Calculated properties

| Formula | Space group | System | Theory | Remark | Result | observed |
|---|---|---|---|---|---|---|
| SbGa3N3As | Cm | - | DFT (PBEsol) | - | density of states within about 0.2 eV of the Fermi level 0.035 states/eV per atom | - |
| Ga6AlAsSb6 | Imm2 | -1% uniaxial strain along [100] | SG4 | - | volume 27.4 Å³ per atom | - |
| TiAg2 | Cmcm | - | hybrid DFT (HSE06) | not the ground state | density of states within about 0.2 eV of the Fermi level 0.352 states/eV per atom; spin polarisation near the Fermi level 15.41 %; largest spin moment on one atom 0.740 μB | - |
| BaCaCu4Si4 | Cmmm | - | DFT-LDA | doubtful: it includes the strain energy of another functional's geometry | formation energy -0.35 eV per atom | - |
| AgCdGaSe3 | Cm | - | DFT (PBEsol) | - | bulk modulus 56 GPa | - |
| CsAuO2 | Cmcm | - | DFT (PBEsol) | - | highest zone-centre vibration of the computed cell 595.8 cm⁻¹ | - |
| vacancy-ordered double perovskite cesium zirconium bromide | - | - | hybrid DFT (HSE06) | - | density 4.010 g/cm³; mean distance to the nearest neighbour 2.922 Å; lattice constant a 11.15 Å; mean distance from the Zr site to its 6 nearest neighbours 2.629 Å | a = 10.91 Å (K2PtCl6 type) |
| D019 Fe3Sn | P6_3/mmc | +5.4% shear strain between [11-20] and [0001] | DFT-LDA | - | density of states within about 0.2 eV of the Fermi level 0.787 states/eV per atom; spin polarisation near the Fermi level -14.73 %; largest spin moment on one atom 2.236 μB | unstrained Fe3Sn (D0_19, P63/mmc): ordered moment 2.27 μB (for Fe, 77 K) |
| ZrTa2C | Cmmm | +2% biaxial strain in the (001) plane | vdW-DF-cx | - | volume 16.5 Å³ per atom | - |
| double perovskite LiLa2NbO6 | - | - | DFT (PBEsol) | - | theoretical smallest direct gap 3.542 eV | - |
| GaAl4As3Sb2 | R3m | - | B1WC | - | theoretical band gap 1.30 eV | - |
| NaZnAs | P-6m2 | - | DFT (r2SCAN) | - | formation energy -0.50 eV per atom | - |
| ordered Ga0.625Al0.375P | P3m1 | - | EV93 | doubtful | electron effective mass 0.37 electron masses | - |
| Al2HfO5 | Cmcm | - | DFT (PBEsol) | - | mean electronic relative permittivity 3.557; long-wavelength refractive index (mean over directions) 1.886 | - |
| BaRh | P6_3/mmc | - | MACE-MPA-0 (machine-learned potential) | - | bulk modulus 41 GPa | - |
| BaMgZrSe4 | P4/nbm | +0.8% biaxial strain in the (001) plane | DFT (r2SCAN) | - | lowest optical phonon at the zone centre (negative if imaginary) 35.62 cm⁻¹; mean electronic relative permittivity 4.606; long-wavelength refractive index (mean over directions) 2.146; birefringence (extraordinary less ordinary index) -0.038 | - |
| BaSrSn | F-43m | - | DFT (PBEsol) | without LO-TO splitting | highest zone-center phonon 98 cm⁻¹ | - |
| Ba5P4 | Cmce | - | PET-OMAD-S (machine-learned potential) | - | volume 31.5 Å³ per atom | Ba5P4 (Pnma): volume 32.10 Å³/atom (diffraction) |
| YNbGa | P4/nmm | - | DFT (PBEsol) | - | formation energy -0.43 eV per atom | - |
| Ga3NAs2 | P3m1 | at 1.5 GPa | DFT (r2SCAN) | - | volume 18.5 Å³ per atom | - |
| HfPdSi | P-62m | - | DFT (PBEsol) | - | formation energy -0.98 eV per atom | - |
| MgIn2SnN4 | I-42m | - | r²SCAN+D3(BJ)-ATM | - | volume 14.7 Å³ per atom | - |
| silicon-III | - | - | r²SCAN0 | - | volume 18.0 Å³ per atom | volume 18.26 Å³/atom (diffraction) |
| In2AlGaS4 | Cm | +1% biaxial strain in the (010) plane | DFT-LDA | - | theoretical band gap 1.11 eV | - |